DFT results

## theta-Fe4Al13 (space group C2/m, No. 12)
r2SCAN0 results
unit-cell parameter a: 15.577 Å
b-axis length: 8.146 Å
lattice constant c: 12.545 Å
lattice angle β: 107.49 degrees
measured: a = 15.495, b = 8.084, c = 12.491 Å (monoclinic, powder XRD, on the paper's own axes)

## 2-MnP4
OFR2 results
unit-cell parameter a: 5.096 Å
b-axis length: 5.812 Å
lattice constant c: 5.843 Å
α: 107.23 degrees
lattice angle β: 115.93 degrees
lattice angle γ: 93.85 degrees
measured: a = 5.861, b = 5.104, c = 5.836 Å (diffraction, on the paper's own axes)

## monoclinic Pb3Bi(PO4)3 (space group Cc, No. 9), at the r²SCAN equilibrium geometry
HSE06 with spin-orbit coupling results
theoretical bandgap energy: 4.2 eV

## orthorhombic NiSO4 (space group Cmcm, No. 63)
r2SCAN0 results
V/N: 11 Å³/atom
measured: volume 10.68 Å³/atom (diffraction)